Within r2SCAN+rVV10, TaCo (P-6m2) is found to have a magnetic moment of 0.7 μB per atom.
Within PBEsol, S4VW (P-6m2) is found to have a magnetic moment of 0.1 μB per atom.
A 2D sheet of Cl3V was studied in LDA+U (remark: not the ground state), where its magnetic moment equals 0.0 μB per atom.
Within PBE+U, Bi2CaO9V2 (Aea2) is found to have a magnetic moment of 0.0 μB per atom.
Se5V2 (P2/m) (P = 3 GPa) was studied in LDA, where its magnetic moment equals 0.1 μB per atom.
Cd2CoMgO4 (P3m1) was studied in HSE06 (remark: not the ground state), where its magnetic moment equals 0.4 μB per atom.
A 2D sheet of MnPSe3 was studied in PBE (remark: not the ground state), where its magnetic moment equals 0.9 μB per atom.
Within r2SCAN, Ti4CoNiCu2 (P4mm) (+1.2% biaxial strain in the (110) plane) is found to have a magnetic moment of 0.2 μB per atom.
Within PBEsol, FePt3 (Pm-3m) (at the lattice parameters of Ni3Fe) is found to have a magnetic moment of 0.8 μB per atom. Measurements on unstrained FePt3 (disordered fcc, Fm-3m) find a saturation moment per atom of 1 μB (disordered by cold working, low temperature).
CrHfCN (Cm) was studied in r2SCAN, where its magnetic moment equals 0.0 μB per atom.
Within r2SCAN, Ni2O2Se (I41md) (P = 4.5 GPa) is found to have a magnetic moment of 0.5 μB per atom.
Ni3Zn (Pm-3m) was studied in optB88-vdW, where its magnetic moment equals 0.3 μB per atom.
Within PBE, N3Nb2V (Immm) is found to have a magnetic moment of 0.2 μB per atom.
Within r2SCAN, Sr2CoAlO5 (Ima2) is found to have a magnetic moment of 0.0 μB per atom.
FMoP (P-6m2) was studied in MS2, where its magnetic moment equals 0.0 μB per atom.
CoFeNiPt (Pmmm) (+1.6% axial strain in the [001] direction) was studied in rSCAN, where its magnetic moment equals 1.5 μB per atom. Measurements on unstrained CoFeNiPt (alloy, Fm-3m) find a saturation moment per atom of 1.452 μB (50 K, isothermal magnetization).